Computed values

| Crystal | Symmetry | Case | experiment | Method | Remark | Result |
|---|---|---|---|---|---|---|
| Ru2Co3 | Immm, no. 71 | - | - | PBEsol | - | electronic DOS in a window of about ±0.2 eV centered on the Fermi energy 1.305 states/eV per atom; spin polarization near the Fermi level -28.85 %; G_VRH 136.4 GPa; Hill-averaged Young's modulus 347.6 GPa; max. atomic spin moment ms 1.471 μ_B; Poisson's ratio from the Hill-averaged bulk and shear moduli 0.274 |
| MnAu2Ga | Fm-3m, no. 225 | Ge substitutional on Ga, 1 out of 8 | - | r²SCAN | - | cell length a 6.421 Å; mean dopant-site bond length (CN = 8) 2.840 Å; volume change per atom 0.664 % |
| Bi2SO6 | C2/c | (001) surface, 7.8 Å film | - | HSE06 | - | electron affinity χ 2.29 eV |
| NiCu3 | P-6m2, no. 187 | - | - | PET-OMat-S (machine-learned potential) | - | average volume per atom 11.5 Å³/atom |
| InGa3P2Sb2 | P-4m2, no. 115 | Ge substitutional on Ga (next to 4 Sb), 1 out of 12 | - | HSE06 | - | calculated widest DOS gap near the Fermi level EF 0.496 eV; calculated HOMO-LUMO energy gap ΔEHL 0.000 eV |
| enargite-type Cu3SbS4 | - | Pb substitutional on Cu (site 1 of 2), 1 out of 12 | - | HSEsol | - | electronic DOS in a window of about ±0.4 eV centered on the Fermi energy 0.303 states/eV per atom |
| La2Ni3AlGe4 | P-4m2 | - | - | HSE06 | - | incompressibility 113 GPa |
| ZrPd3Ge3Si | Pm, no. 6 | - | - | r²SCAN+SOC | - | electronic DOS in a window of about ±0.4 eV centered on the Fermi energy 0.453 states/eV per atom |
| TaW5 | C2/m, no. 12 | neutral W antisite on the Ta site, 36 atoms per supercell | - | r²SCAN | - | electronic DOS in a window of about ±0.4 eV centered on the Fermi energy 0.384 states/eV per atom |
| TaNi | P4/mmm, no. 123 | - | - | HSE06 | - | electronic DOS in a window of about ±0.4 eV centered on the Fermi energy 0.728 states/eV per atom |
| CoPtCu4 | P-3m1, no. 164 | (10-10)-oriented surface, 6.7 Å thick film | - | PBEsol+DMFT | - | long-time d-shell moment in the paramagnet (maximum over sites) 1.511 μ_B; maximum equal-time d-shell moment 1.828 μ_B; quasiparticle mass enhancement 1/Z 3.314 |
| Lu2SiO5 | P21/c | Ga substituting for Si, 1 in 4 | undoped Lu2SiO5 (C2/c): optical gap = 6.6 eV (8 K) | CAM-B3LYP | doubtful | calculated widest DOS gap near the Fermi level EF 5.223 eV |